SCAN+rVV10 run on orthorhombic Li2HgSiSe4 [Aem2, no. 39] finished: calculated electronic band gap = 2.03 eV
DFT (PBEsol) run on cubic Rb3CrTe4 [I-43m, no. 217], -0.5% biaxial strain in the (001) plane finished: calculated electronic band gap = 0.00 eV
hybrid DFT (HSE06) run on orthorhombic Ag2In2GaSn3 [C222, no. 21], +1% biaxial strain in the (100) plane (remark: doubtful: it relaxed to a cell whose proportions differ from the given one's by over 8%) finished: calculated electronic band gap = 0.00 eV
evGW@r²SCAN run on rhombohedral Be2Zn3Se3Te2 [R3m, no. 160] finished: calculated electronic band gap = 2.49 eV
DFT (PBEsol) run on tetragonal Co2PtAl3 [P4/mmm, no. 123] finished: calculated electronic band gap = 0.00 eV
hybrid DFT (HSE06) run on scheelite-type lead tungsten oxide finished: calculated electronic band gap = 4.52 eV; vs measured: optical gap 3.8 eV (Urbach fit of room-temperature absorption edge)
hybrid DFT (HSE06) run on tetragonal Al2CS [P-4m2, no. 115] finished: calculated electronic band gap = 1.18 eV
hybrid DFT (HSE06) run on tetragonal Mn3Co3Pt2Ni2 [P4mm, no. 99] (remark: doubtful: the cell isn't fully relaxed) finished: calculated electronic band gap = 0.00 eV